SevenNet-0 (machine-learned potential) run on rutile NbO2 (P42/mnm), at 6 GPa finished: cell volume per atom = 11.9 Å³ per atom; vs experimental value: NbO2 (I41/a) at ambient pressure: volume 11.71 Å³/atom (diffraction)
PET-OMAD-S (machine-learned potential) run on BaPbTiSnO6 (F-43m), +2.4% uniaxial deformation along [001] finished: cell volume per atom = 13.2 Å³ per atom
PBE run on Cd6S3Se2Te (P31m), -1.5% uniaxial deformation along [1-100] finished: strain energy Es = 1.004 meV atom⁻¹, uniaxial tensile stress (negative in compression) = -0.661 GPa
HSE06@PBE run on SnSiO4 (Cmmm), +1% uniaxial strain along [001], other dimensions held finished: calculated E_gap = 3.53 eV